DFT results

At the DFT (r2SCAN) level, a (100) slab of orthorhombic Cu2Y in #74 (6.4 Å thick film) shows a surface energy of 1.4 J/m2.
According to DFT-PBEsol, a slab model of the (10-10) surface of WN (ca. 8 Å thick, outermost tungsten exchanged for tantalum) has a density of states within about 0.2 eV of the Fermi level of 0.671 states/eV per atom.
At the PBE+D3(BJ) level, monoclinic TaTiS2Te2 in #12 shows a volume of 22 Å³/atom.
At the DFT-PBEsol level, the (100) surface of PdNi3 in Pmmn (4.1 Å film) shows a mean distance to the nearest neighbour of 2.437 Å, a distance between the film's outermost nuclei of 2.312 Å and a shortest distance between two atoms of 2.396 Å.
According to DFT-PBEsol, a (11-20) slab of rhombohedral ZnCdS2 in #160 (5.9 Å thick film) has an electron affinity of 3.9 eV.
At the PBE+D3 level, tetragonal Zn2Mg3O5 in #139 shows a calculated widest gap near the Fermi level of 2.235 eV and a calculated gap between filled and empty levels of 2.235 eV.
According to HSE06@PBE, the (11-20) surface of GaAlN2 in P3m1 (4.8 Å film) has a calculated band gap of 2.7 eV.
According to DFT-PBE, HfSn2SiO8 in P-1 has an electron effective mass of 0.30 m_e.
At the DFT-PBEsol level, the (001) surface of β-FeB in Pnma (7.9 Å film) shows a density of states within about 0.2 eV of the Fermi level of 0.662 states/eV per atom, a spin polarisation near the Fermi level of -43.27 % and a largest spin moment on one atom of 1.848 μB.
According to DFT (r2SCAN), the (010) surface of alpha-SnS in Pnma (6.0 Å film) (remark: doubtful: it includes the strain energy of another functional's geometry) has a surface energy of 0.5 J/m2.
According to DFT-PBE, tetragonal Li2AgNaS2 in #115 has a density of 3.052 g/cm³, a mean distance to the nearest neighbour of 2.636 Å, a mean distance from Na to its 4 nearest neighbours of 2.664 Å and a mean distance from Ag to its 4 nearest neighbours of 2.622 Å.
According to DFT-PBE, a neutral O vacancy (next to 2 Mg and 4 Zn) in cubic Zn3MgO4 in #221 (32-atom cell, chemical potentials of the pure elements) (remark: doubtful: it includes the strain energy of another functional's geometry) has a formation energy of 4.8 eV.
Experimentally, Ta2O5 (phase not stated) has an electron affinity of 3.3 eV. According to DFT-PBEsol, a (010) slab of orthorhombic Ta2O5 in #59 (6.5 Å thick film) has an electron affinity of 3.8 eV.
Measurements on H4MnO2Cl2 (C2/m) find a formation enthalpy of -261 kcal/mol (298 K). At the revTPSS level, H4MnO2Cl2 in C2/m (remark: not the ground state; doubtful: it includes the strain energy of another functional's geometry) shows a formation energy of -1.0 eV/atom.
At the PBE+D3(BJ) level, tetragonal SbOBr in #129 shows a lattice constant a of 3.809 Å, a lattice constant c of 8.210 Å, a density of 6.068 g/cm³, a mean distance to the nearest neighbour of 2.545 Å and a mean spacing of the layers of 8.210 Å.
At the SevenNet-0 (machine-learned potential) level, a neutral O vacancy (next to 1 Al, 2 Ga and 3 Li) in monoclinic Al2GaLi3O6 in #12 (36-atom cell, chemical potentials of the pure elements) shows a formation energy of 5.9 eV.
At the DFT-PBEsol level, a (11-20) slab of rhombohedral NbZrCN in #160 (4.8 Å thick film) shows a surface energy of 3.1 J/m2.
At the optB88-vdW level, a (100) slab of monoclinic Co3PtPd2O6 in #12 (6.3 Å thick film) shows a density of states within about 0.2 eV of the Fermi level of 0.653 states/eV per atom.
Measurements on Ni3Mn (Pm-3m) find an ordered moment of 3.15 μB (for Mn, atomically ordered alloy, approximate value). At the DFT-PBEsol level, Cu3Au-type Ni3Mn shows a density of states within about 0.2 eV of the Fermi level of 1.075 states/eV per atom, a mean Fermi velocity of 2.520 10⁵ m/s, a spin polarisation near the Fermi level of 6.88 % and a largest spin moment on one atom of 3.156 μB.
According to DFT-PBEsol, a C dopant on a N site (next to 3 Ta and 3 W) in trigonal WTaTiN3 in #156 (1-in-12 replacement) has a substitution energy of 0.8 eV.
At the DFT-PBEsol level, rhombohedral Al4In3LuO12 in #146 shows an electron effective mass of 0.31 m_e.
According to DFT (LDA), trigonal TiZrHfN3 in #156 has a lattice constant a of 3.117 Å and a lattice constant c of 15.17 Å.
According to MACE-MPA-0 (machine-learned potential), tetragonal RuCuBaAs2 in #119 has a volume of 22 Å³/atom.
According to DFT-PBE, a Pb dopant on an Al site in cubic AlNb6Sb in #200 (12.5% Pb-doped) (remark: doubtful) has a density of states within about 0.4 eV of the Fermi level of 0.981 states/eV per atom.
According to PET-OMat-S (machine-learned potential), tetragonal AlNiCoFe in #99 has a shear modulus (Hill average) of 57.77 GPa, a Young's modulus (Hill average) of 154.7 GPa, an elastic constant C11 of 183.0 GPa, an elastic constant C12 of 149.0 GPa, an elastic constant C13 of 145.7 GPa and an elastic constant C33 of 194.6 GPa.
At the DFT (r2SCAN) level, trigonal Ga7AlAs4Sb4 in #156 shows a formation energy of -0.3 eV/atom.
At the DFT-PBE level, a neutral Nb vacancy in trigonal NbTaCN in #156 (36-atom cell, chemical potentials of the pure elements) (remark: doubtful: it includes the strain energy of another functional's geometry) shows a formation energy of 3.2 eV.
At the PBE+D3(BJ) level, hexagonal CuCs3O in #194 shows a volume of 39 Å³/atom.
At the DFT (r2SCAN) level, a (110) slab of tetragonal CdSiBi2 in #122 (11.5 Å thick film) shows a surface energy of 0.4 J/m2.
As measured, GaTe0.5Se0.5 (alloy, monoclinic, C2/m) has a band gap of 1.8 eV (nanostructure, photoluminescence). According to HSE06@PBE, a neutral Se vacancy (site 2 of 2) in trigonal Ga2TeSe in #156 (32-atom host supercell) has a calculated widest gap near the Fermi level of 0.398 eV and a calculated gap between filled and empty levels of 0.398 eV.
At the HSE06+D3(BJ) level, a neutral Br vacancy in rhombohedral Mg2AsBr in #160 (28-atom host supercell) shows a calculated gap between filled and empty levels of 0.298 eV, a net spin moment of the cell of 0.999 μB and a largest spin moment on one atom of 0.031 μB.
At the DFT-PBE level, trigonal W8Ti2ZrHf in #156 shows a density of states within about 0.4 eV of the Fermi level of 0.583 states/eV per atom, a shear modulus (Hill average) of 83.06 GPa, a Young's modulus (Hill average) of 220.7 GPa, an elastic constant C11 of 346.5 GPa, an elastic constant C12 of 153.0 GPa and an elastic constant C13 of 149.2 GPa.